{"compound": "Mo2N", "space_group": "I41/amd", "method": "DFT (r2SCAN)", "volume per atom [Å³/atom]": 11.9, "experiment": "volume 11.76 Å³/atom (diffraction)"}
{"compound": "B2 TaRu", "space_group": "Pm-3m", "system": "(110) facet", "method": "DFT-PBE", "surface energy σ [J/m2]": 1.87}
{"compound": "CaZn(CO3)2", "space_group": "R-3", "method": "hybrid DFT (HSE06)", "calculated VBM–CBM gap [eV]": 6.18}
{"compound": "KNdTe2", "space_group": "R-3m", "method": "r2SCAN+rVV10", "remark": "4f moments left out", "net magnetization [μB/atom]": 0.00}
{"compound": "Ca3Ir4Ge4", "space_group": "I-43m", "system": "(411) facet", "method": "r2SCAN+rVV10", "surface energy σ [J/m2]": 1.58}
{"compound": "NiSi2", "space_group": "Fm-3m", "method": "r2SCAN+rVV10", "formation energy [eV atom⁻¹]": -0.36, "experiment": "formation enthalpy -20.7 kcal/mol (CaF2 type)"}
{"compound": "LaZn3P3", "space_group": "P63/mmc", "method": "hybrid DFT (HSE06)", "calculated VBM–CBM gap [eV]": 0.60, "experiment": "band gap 0.4 eV (hexagonal ScAl3C3-type, powder, UV-Vis diffuse reflectance)"}
{"compound": "hexagonal 4H-SiC with Sc at a doping level of 10^17 cm⁻³ (growth conditions: 1425 °C, anion share 0.8)", "method": "r2SCAN", "remark": "an upper limit", "base-10 logarithm of the compensating charge per cubic centimeter": 12}
{"compound": "LiPd2Pb", "space_group": "Fm-3m", "system": "(110) surface", "method": "DFT-PBE", "workfunction [eV]": 4.01}
{"compound": "CsCaPd4As4", "space_group": "P4/mmm", "method": "DFT-PBE", "formation energy [eV atom⁻¹]": -0.57}
{"compound": "HfO2: monoclinic HfO2 with 1 Ag, 2 N and 1 H added, and 3 O removed, structure 8f030b", "method": "DFT (r2SCAN)", "energy relative to the initial configuration [eV]": -0.23}
{"compound": "NC|Si2|CH3 at +1.9% strain with 25×10¹² electrons per cm²", "method": "DFT (r2SCAN)", "Stark-induced change in the band gap [meV]": 12, "gate voltage [V]": -0.844, "capacitive equivalent thickness [nm]": 1.68}